DFT results

With SevenNet-l3i5 (machine-learned potential), we obtain for LaWSb3 (Pbcm, no. 57) a bulk modulus of 67 GPa.
Calculations on zinc(II) oxide with LDA yield a volume of 11.4 Å³ per atom. Experiment gives ZnO (P63mc) a volume of 11.80 Å³/atom (diffraction).
Calculations on Ce2SnPbO6 (R3, no. 146) (+3% biaxial strain in the (0001) plane) with PET-OMat-S (machine-learned potential) (remark: doubtful) yield a volume of 18.6 Å³ per atom.
With PBE, we obtain for PtGe3SSe3 (R3m) a density of states within about 0.2 eV of the Fermi level of 0.654 states/eV per atom.
With PBE, we obtain for YSc2In2N5 (R-3m) a formation energy of -0.95 eV per atom.
Calculations on Ga3AlN4 (Pmc21, no. 26) with PBE yield a calculated band gap of 2.22 eV. Measurements on Ga3AlN4 (alloy, P63mc) find a band gap of 3.95 eV (film, 106 nm, 300 K, spectroscopic ellipsometry).
Calculations on Mg2AsBr (R3m, no. 160) with LDA yield a lowest optical phonon at the zone centre (negative if imaginary) of 42.40 cm⁻¹.
With HSE06@PBE, we obtain for wurtzite BP (P63mc) a calculated smallest direct gap of 3.596 eV. As measured, BP (F-43m) has a smallest direct gap of 4.25 eV (film, photo- and electroreflectance).
With r²SCAN0, we obtain for InGaAs2 (P3m1, no. 156) (on the lattice of InGaP2) a calculated band gap of 1.69 eV. Experimentally, Ga0.5In0.5As (alloy) has a band gap of 0.8 eV (polycrystal, 100 K, direct, n = 5e16 to 2.5e18 cm-3, photoconductivity).
With PBE, we obtain for ZnNi2O4 (Imma) (-2.25% uniaxial strain along [100]) a calculated band gap of 0.00 eV.
Calculations on BaSrRuTiO6 (I-4m2) with LDA yield a density of states within about 0.4 eV of the Fermi level of 0.389 states/eV per atom, a spin polarisation near the Fermi level of -23.24 % and a largest spin moment on one atom of 1.106 μB.
Calculations on BaMgGe (F-43m, no. 216) with r2SCAN yield a hole mass (harmonic mean over directions) of 0.618 m_e, an elastic constant C11 of 72.98 GPa, an elastic constant C12 of 12.00 GPa and an elastic constant C44 of -2.74 GPa.